Computed values

In the lab, CaMg(CO3)2 (R-3) shows a formation enthalpy of -2324.5 kJ/mol (dolomite, 298 K).
Task: estimate the PBE0 result for dolomite CaMg(CO3)2 in R-3.
Answer: E$_{form}$ -2.25 eV/atom

In the lab, BaO (NaCl type, Fm-3m) shows a smallest direct gap of 3.98 eV (single crystal, 2 K, direct gap at X point). In the lab, BaO (rock salt, Fm-3m) shows a density of 6.001 g/cm³ (296 K, X-ray density).
Q: What does HSEsol give for NiAs-type BaO in P63/mmc?
A: The calculated E$_g$ (direct) is 3.78 eV, the ρ is 6.26 g/cm³ and the formation energy ΔE$_{cp}$ relative to the most competing phases is 120 meV/atom.

Q: What does r2SCAN+rVV10 give for RhTeCl in P$\bar{3}$m1?
A: The E$_{form}$ is -0.69 eV/atom.

Task: estimate the HSE06 result for NaBaBi in P$\bar{6}$2m.
Answer: calculated band-gap energy 0.84 eV

Measurements on GeI2 (P-6m2) find a volume of 32.94 Å³/atom (diffraction).
Task: estimate the r2SCAN result for germanium diiodide (GeI$_2$) in Fd$\bar{3}$m.
Answer: volume 37.3 Å³/atom

Q: What does an optimally tuned hybrid with spin-orbit coupling give for barium borophosphate (BaBPO$_5$) in P3$_1$21?
A: The calculated band-gap energy is 9.43 eV.

Q: What does r2SCAN+rVV10 give for Rb$_2$KAu$_3$P$_2$ in R$\bar{3}$m?
A: The E$_{form}$ is -0.53 eV/atom.

Task: estimate the r2SCAN result for PdTiF$_6$ in Fm$\bar{3}$m.
Answer: highest magnetic moment on any atom 1.46 μB, saturation magnetization 0.00 T and energy advantage of parallel spin alignment over the best alternative arrangement -17.9 meV per magnetic atom